Simulation summary

Calculations on TaTiPtAl3 (space group P63mc) with rSCAN yield a theoretical band gap of 0.00 eV.

With r²SCAN, we obtain for Y2CoRu2 (space group Immm) a theoretical band gap of 0.00 eV.

With HISS, we obtain for CrHf4C2N3 (space group No. 107) (remark: not the ground state) a theoretical band gap of 0.00 eV.

As measured, WCaBa2O6 (I4/m) has an optical gap of 3.6 eV (at room temperature, from the onset of optical absorption). With DD-RSH-CAM, we obtain for WCaBa2O6 (space group No. 12) a theoretical band gap of 5.39 eV.

With r²SCAN, we obtain for Ir3Se2Te4 (space group No. 12) (uniaxially strained by +1.5% along [100], zero transverse strain) a theoretical band gap of 0.00 eV.

With GGA-PBEsol, we obtain for Fe4B3 (space group C2/c) (+3% shear strain between [001] and [010]) a theoretical band gap of 0.00 eV.

With DFT-LDA, we obtain for Sr3In3Ge2NbO14 (space group No. 150) a theoretical band gap of 2.62 eV.

Calculations on Pt6Zr2B (space group No. 225) (at the lattice parameters of V2Pt6B) with HSE yield a theoretical band gap of 0.00 eV.

Calculations on In2La3Ge4 (space group No. 12) with WC yield a theoretical band gap of 0.00 eV.

Calculations on PbRhTiLi (space group No. 216) (at the lattice parameters of LiZrRhPb) with GGA-PBEsol yield a theoretical band gap of 0.93 eV.

With BLYP, we obtain for TaPtNi2 (space group P4/mmm) a theoretical band gap of 0.00 eV.

With HSE, we obtain for WP4 (space group No. 15) a theoretical band gap of 0.00 eV.